Task: estimate the r2SCAN+rVV10 result for monoclinic K<sub>3</sub>Cu<sub>8</sub>Te<sub>2</sub>S<sub>4</sub> (space group C2/m, monoclinic).
Answer: modulus of rigidity (G) 23 GPa and elastic modulus 59 GPa

Task: estimate the r2SCAN+rVV10 result for InAsS4 (space group P2/m).
Answer: modulus of rigidity (G) 21 GPa and elastic modulus 53 GPa

In experiments on TlGaTe2 (I4/mcm), the band gap is 1.2 eV (indirect).
Q: What does DD-r2SCANH with spin-orbit coupling give for TlGaTe2 (space group I4/mcm)?
A: The calculated bandgap is 1.0 eV.

Q: What does DFT (r2SCAN) give for Mn2Fe3Al4 (space group I4/mmm)?
A: The modulus of rigidity (G) is 74 GPa and the elastic modulus is 185 GPa.

Q: What does DFT (r2SCAN) give for monoclinic BaCuSiTe<sub>3</sub> (space group Pc, monoclinic)?
A: The lattice thermal conductivity κ<sub>a</sub> at 300 K from r2SCAN BTE calculations is 0.35 W/m·K, the κ<sub>lat</sub>,b (300 K, BTE, r2SCAN) is 0.33 W/m·K, the lattice thermal conductivity along the c axis at 300 K (BTE, r2SCAN) is 0.32 W/m·K, the thermal-conductivity-weighted median phonon mean free path at 300 K from r2SCAN BTE calculations is 15.2 nm, the Tr(κ<sub>L</sub>)/3 of the isotopically pure material at 300 K (BTE, r2SCAN functional) is 0.34 W/m·K and the four-phonon scattering rate of heat-carrying phonons normalized to their total rate at 300 K (Boltzmann equation, r2SCAN functional) is 14.0 %.

Task: estimate the DFT (r2SCAN) result for tetragonal Cu<sub>2</sub>BeGeS<sub>4</sub> (space group I-42m, tetragonal).
Answer: bulk modulus B 89 GPa

Task: estimate the r2SCAN, on the structure from HSEsol result for rhombohedral Cu<sub>3</sub>TaTe<sub>3</sub>S (space group R3m, rhombohedral).
Answer: high-frequency dielectric constant calculated with r2SCAN 7.89

Q: What does DFT (r2SCAN) give for the (10-3) facet of monoclinic AcHg<sub>2</sub>O (space group P2<sub>1</sub>/m, monoclinic)?
A: The work function φ is 3.0 eV.

Q: What does DFT (r2SCAN) give for rhombohedral Sr<sub>2</sub>Au<sub>15</sub>Sn<sub>2</sub> (space group R-3m, rhombohedral)?
A: The V/N is 21 Å^3/atom.

Experimentally, K2Zr2O5 (Pnna) has a density of 4.08 g/cm³ (β, single crystal, X-ray density).
Task: estimate the r2SCAN+rVV10 result for K2Zr2O5 (space group Pnna).
Answer: crystal density 4.16 g cm⁻³, formation energy with respect to competing phases 16 meV/atom and cohesive energy 6.23 eV per atom

Task: estimate the r2SCAN with the gap of HSE06, with independent particles result for trigonal Ba<sub>8</sub>Ti<sub>3</sub>Nb<sub>4</sub>O<sub>24</sub> (space group P3m1, trigonal).
Answer: imaginary part of the film's refractive index at 532 nm 0.00 and refractive index n of the film at 532 nm 2.23

Q: What does DFT (r2SCAN) give for Nd2O2S (space group P-3m1)?
A: The r2SCAN-calculated ε<sub>inf</sub> is 4.89.

Task: estimate the DFT (r2SCAN) result for the (130) facet of orthorhombic Pr<sub>4</sub>Mg<sub>5</sub>Ge<sub>6</sub> (space group Cmc2<sub>1</sub>, orthorhombic).
Answer: work function φ 3.0 eV

Task: estimate the DFT (r2SCAN) result for orthorhombic HfTa<sub>3</sub>Ga<sub>2</sub> (space group Fmm2, orthorhombic).
Answer: V/N 17 Å^3/atom

Task: estimate the hybrid DFT (HSE06) result for trigonal BaGeTeO<sub>6</sub> (space group P312, trigonal).
Answer: calculated bandgap 5.0 eV

Q: What does DFT (r2SCAN) give for the (210) facet of antiperovskite Y<sub>3</sub>SnC?
A: The work function φ is 3.1 eV.

Task: estimate the r2SCAN's bands fitted to HSE06's (with spin-orbit coupling) result for Na2CdSnS4 (space group I-4).
Answer: bandgap of the input band structure (HSE06 with SOC) 2.97 eV

Task: estimate the hybrid DFT (HSE06) result for rhombohedral Cd<sub>2</sub>In<sub>2</sub>O<sub>5</sub> (space group R3m, rhombohedral).
Answer: calculated bandgap 1.6 eV

Task: estimate the DFT (r2SCAN) result for orthorhombic LiMgInO<sub>3</sub> (space group Imm2, orthorhombic).
Answer: calculated bandgap 3.3 eV

Q: What does DFT (r2SCAN) give for Li2CuSn (space group F-43m)?
A: The rms group velocity of electrons at the Fermi energy is 10.48 10⁵ m/s, the plasma frequency for light polarized along a is 6.87 eV, the b-axis plasma frequency is 6.87 eV and the unscreened plasma frequency along c is 6.87 eV.

Q: What does r2SCAN+rVV10 give for gamma-Sn<sub>3</sub>N<sub>4</sub>?
A: The formation energy is 0.0 eV per atom.

Task: estimate the hybrid DFT (HSE06) result for monoclinic In<sub>2</sub>Te<sub>2</sub>Se (space group Cc, monoclinic).
Answer: formation energy -0.5 eV per atom

Task: estimate the Boltzmann equation in r2SCAN result for α-Ge<sub>3</sub>N<sub>4</sub>.
Answer: Wigner coherence term as a fraction of the total lattice thermal conductivity at 300 K (r2SCAN, Boltzmann transport) 1.00 %, max-to-min anisotropy ratio of the phonon thermal conductivity at 300 K from r²SCAN BTE calculations 1.53, r2SCAN phonon thermal conductivity κ<sub>ph</sub> in the direction of poorest heat conduction at 300 K 38.68 W/m·K, mean relative phonon linewidth at 300 K (BTE, r2SCAN) 0.20 % and BTE-calculated mean phonon thermal conductivity κ<sub>ph</sub> at 300 K using the r²SCAN functional 45.50 W/m·K

As measured, LiAlSi (F-43m) has a volume of 17.38 Å³/atom (diffraction).
Task: estimate the DFT (r2SCAN) result for LiAlSi (space group F-43m).
Answer: V/N 17 Å^3/atom

Task: estimate the DFT (r2SCAN) result for TbMnSi (space group Pnma).
Answer: bulk modulus B 84 GPa

Task: estimate the r2SCAN, of the electrons alone, at long wavelengths result for tetragonal Ga<sub>4</sub>SnSb<sub>2</sub>Se (space group I-42m, tetragonal).
Answer: double refraction 0.112 and refractive index (RI) 3.930

Task: estimate the r2SCAN+rVV10 result for the (100) facet of orthorhombic Mg<sub>2</sub>GeO<sub>4</sub> (space group Pnma, orthorhombic).
Answer: surface formation energy 1.3 J/m^2

As measured, Co3O4 (Fd-3m) has a volume of 9.37 Å³/atom (diffraction).
Q: What does DFT (r2SCAN) give for spinel Co<sub>3</sub>O<sub>4</sub>?
A: The V/N is 9 Å^3/atom.

Experimentally, ZnGeN2 (Pna21) has a band gap of 3.3 eV (approximate value).
Task: estimate the hybrid DFT (HSE06) result for β-NaFeO2-type ZnGeN<sub>2</sub>.
Answer: calculated direct gap E<sub>g</sub>^dir 3.30 eV

Task: estimate the Ziman's formula (on r2SCAN's electron-phonon coupling, with PBEsol's spin-orbit correction) result for rhombohedral TaNbC<sub>2</sub> (space group R-3m, rhombohedral) (spin-orbit: if heavy).
Answer: phonon-limited TCR at 300 K 0.398 % per K

Task: estimate the DFT (r2SCAN) result for the (201) facet of calcium ferrite (CaFe<sub>2</sub>O<sub>4</sub>).
Answer: surface formation energy 1.3 J/m^2

Q: What does DFT (r2SCAN) give for Pt?
A: The TDDFT absorption depth at 30.4 nm is 8.6 nm, the TDDFT absorption depth at 58.4 nm is 3.6 nm, the R(30.4 nm) from TDDFT is 3.83 % and the R(58.4 nm) from TDDFT is 27.3 %.